DFT (r2SCAN) run on TmCd3 [Cmcm] finished: volume = 22 Å3/atom [observed: volume = 22.60 Å³/atom (diffraction)]
r²SCANh run on Cu4WS5 [F-43m] finished: volume = 24 Å3/atom
DFT (r2SCAN) run on Eu2ZnTiO6 [R3] finished: volume = 12 Å3/atom
DFT (r2SCAN) run on SnLi₈ [I4/mmm] finished: volume = 19 Å3/atom
r²SCAN+U run on Rb₃CrO₇C₂ [P2/m] finished: volume = 17 Å3/atom
r²SCAN+U run on PtNiLi₂O₄ [P2/m] finished: volume = 9 Å3/atom
r²SCAN+rVV10 run on Hf₂CoSbTe₂ [R3m] finished: volume = 25 Å3/atom
DFT (PBE) run on LiGeSiN₃ [Cc] finished: volume = 11 Å3/atom
DFT (r2SCAN) run on RuWB₂ [Imm2] finished: volume = 11 Å3/atom
hybrid DFT (HSE06) run on TlLi₃O₃ [P3̄1m] finished: volume = 11 Å3/atom
DFT (r2SCAN) run on CdBiO₂F [P1̄] finished: volume = 17 Å3/atom
DFT (PBE) run on SnMgLa₂O₆ [P2₁/c] finished: volume = 13 Å3/atom
DFT (r2SCAN) run on TiRuGe [P-62m] finished: volume = 15 Å3/atom
DFT (PBE) run on AlW₂Ti [Fm3̄m] finished: volume = 16 Å3/atom
DFT (r2SCAN) run on Cs2PdC2 [P-3m1] finished: volume = 29 Å3/atom [observed: volume = 29.02 Å³/atom (diffraction)]
r²SCAN+U run on Rb₂NiF₆ (rubidium hexafluoronickelate(IV)) [Fm3̄m] finished: volume = 16 Å3/atom [observed: volume = 16.83 Å³/atom (diffraction)]